First-principles data

TlCdZrF$_7$ in #63, In$_\text{Cd}$, 1 in 4 | GGA-PBEsol | substitution energy E$_{sub}$: 0.94 eV
Zn$_3$S$_2$Te in #44, (010) face, 11.9 Å film | MS1 (remark: doubtful: it includes the strain energy of another functional's geometry) | surface formation energy: 0.45 J/m²
TaMn$_2$Co$_3$ in #65, (010) face, 6.2 Å film | GGA-PBEsol | surface formation energy: 2.59 J/m²
InAl$_3$P$_3$Sb in #160, (11$\bar{2}$0) face, 4.1 Å film | HSE | VBM depth below vacuum: 6.07 eV
LaY$_2$Lu$_3$O$_9$ in #8, neutral La$_\text{i}$, 30-atom cell, from the pure elements | r2SCAN+D3(BJ)-ATM+SOC (remark: doubtful: it includes the strain energy of another functional's geometry) | ΔE$_f$: 6.49 eV
MoPt2-type WPt$_2$, Be$_\text{Pt}$, 1 in 18 | r²SCAN | electronic DOS in a window of about ±0.4 eV centered on the Fermi energy: 0.498 states/eV per atom
Y$_2$Pt$_4$GeSi$_3$ in #115, neutral Vac$_\text{Si}$ (4-fold site), 30-atom cell, from the pure elements | r²SCAN | ΔE$_f$: 1.00 eV
CrN$_2$ in #187, neutral N$_\text{i}$, 36-atom cell | r2SCAN+rVV10 | total magnetization of the cell: 1 Bohr magnetons | highest spin moment of any atom: 0.398 Bohr magnetons
Ru$_2$AuAl$_3$, thin film exposing the (110) face, about 11 Å thick (on the ordered crystal's own axes), with In for the outermost Al | HSE | electronic DOS in a window of about ±0.2 eV centered on the Fermi energy: 0.272 states/eV per atom
ferroelectric LiNbO$_3$, Se$_\text{Li}$, 1 in 8 | HSE | calculated maximum gap around the Fermi energy: 2.509 eV | calculated energy gap between occupied and unoccupied states: 0.000 eV; vs experiment: undoped LiNbO3 (R3c): band gap 4.19 eV (ultraviolet reflectivity)
MgCu$_2$Zn$_4$ in #166, (0001) face, 6.2 Å film | SevenNet-0 (machine-learned potential) | surface formation energy: 0.99 J/m²
La$_{10}$Sn$_4$O$_3$ in #139, Al$_\text{Sn}$ (9-fold site), 1 in 8 | GGA-PBEsol | substitution energy E$_{sub}$: 1.43 eV
KMgSbBr6 in P312 | r²SCAN | atomic volume: 34.8 Å3/atom
MgMo$_4$Ir$_5$ in #123, (110) face, 7.8 Å film | GGA-PBEsol | E$_{vac}$ − E$_F$: 4.74 eV
CoPd$_2$PtNi$_8$B$_4$ in #8 | GGA-PBEsol | formation energy from the elements: -0.25 eV/atom
Sr$_2$Mn$_2$SnO$_8$ in #12 | r2SCAN+rVV10 | calculated band gap: 2.04 eV
Cu$_2$SiSe$_4$ in #121, S$_\text{Se}$, 1 in 20 | EV93 | electronic DOS in a window of about ±0.4 eV centered on the Fermi energy: 0.719 states/eV per atom
CaMgCu$_2$P$_2$ in #164, (11$\bar{2}$0) face, 3.9 Å film | r2SCAN+D4 | surface formation energy: 1.13 J/m²
NiC$_2$N$_2$S$_2$ in #12 | rev-vdW-DF2 | magnetic moment: 0.29 μB per atom
Sc$_3$Zn$_2$Ga in #123, (110) face, 9.3 Å film | r²SCAN | ⟨d$_{NN}$⟩: 2.841 Å | z$_{max}$ − z$_{min}$ of the slab's atomic positions: 7.247 Å | shortest interatomic contact: 2.824 Å
LaIrNi2 in R3m, (11-20) surface, 4.2 Å film | HSE (remark: doubtful: it includes the strain energy of another functional's geometry) | surface formation energy: 1.68 J/m²
Ga$_3$FeN$_4$ in #215 | PBEsol+SOC (remark: not the ground state) | magnetic moment: 0.62 μB per atom
ZrReSe$_4$ in #2, neutral Zr$_\text{Re}$, 36-atom cell | r2SCAN+D3(BJ) | mean radial shift ⟨Δr⟩ of the defect's first neighbours (negative if inward): 0.143 Å | largest displacement magnitude among host-lattice atoms: 0.360 Å
Nb$_3$Ru in #225 | mBEEF (remark: doubtful: the k-mesh, or the interpolation on it, may be too coarse) | electronic DOS in a window of about ±0.4 eV centered on the Fermi energy: 0.621 states/eV per atom
ZrSnS$_4$, neutral Vac$_\text{Zr}$ in a sheet, 36-atom cell | HSE (remark: doubtful) | electron affinity (EA): 4.85 eV
AlGa$_7$B$_{16}$ in #191 | r²SCAN | electronic DOS in a window of about ±0.4 eV centered on the Fermi energy: 0.147 states/eV per atom
UPdGa in #189, (10$\bar{1}$0) face, 5.9 Å film | MACE-MPA-0 (machine-learned potential) | surface formation energy: 1.49 J/m²
PdSi in #129 | GGA-PBEsol | atomic volume: 14.0 Å3/atom; vs experiment: PdSi (Pnma): volume 14.65 Å³/atom (diffraction)
Cu$_2$SnS$_3$ in #44, (010) face, 11.4 Å film | GGA-PBEsol | surface formation energy: 0.37 J/m²
Cu4ZnHgGe2Se6Te2 in Amm2 | PET-OMat-S (machine-learned potential) | arithmetic mean of the Voigt and Reuss shear moduli: 20.83 GPa | Young's modulus E in the Hill approximation: 55.32 GPa | highest phonon frequency at q = 0 for the cell used in the calculation: 249.0 cm-1 | enthalpy of mixing ΔH$_{mix}$ from the Amm2 end members Cu$_2$HgGeSe$_3$Te and Cu$_2$ZnGeSe$_3$Te: 9.277 meV per atom | Poisson's ratio from the Hill-averaged bulk and shear moduli: 0.328 | longitudinal sound velocity v$_l$ (polycrystalline): 3.723 km s⁻¹
WAlO$_4$ in #12, Ge$_\text{Al}$, 1 in 6 | GGA-PBEsol | substitution energy E$_{sub}$: 4.07 eV
Sc$_2$ZrZn in #123 | HSE | electronic DOS in a window of about ±0.2 eV centered on the Fermi energy: 0.781 states/eV per atom